Calculated properties

| crystal | symmetry | case | method | volume [Å³/atom] | experimental value |
|---|---|---|---|---|---|
| patronite VS4 | C2/c | - | r²SCAN+D3(BJ) | 20.6 | volume 20.99 Å³/atom (diffraction) |
| barium bismuth niobium oxide Ba2BiNbO6 | #148 | +1% biaxial strain in the (0001) plane | MS1 | 16.1 | - |
| TiWB2 | Amm2 | - | OFR2 | 10.2 | - |
| Gd6TeO12 | #148 | - | PBEsol | 13.9 | - |
| francium silver copper selenide FrAgCu2Se2 | #12 | +2% biaxial strain in the (010) plane | r2SCAN | 33.0 | - |
| TaNb3AsBi3 | Pmm2 | - | OFR2 | 21.3 | - |
| Ti2InN MAX phase | - | - | OFR2 | 14.1 | - |
| indium aluminum selenide In3AlSe6 | #146 | - | HSE12s+SOC | 24.1 | - |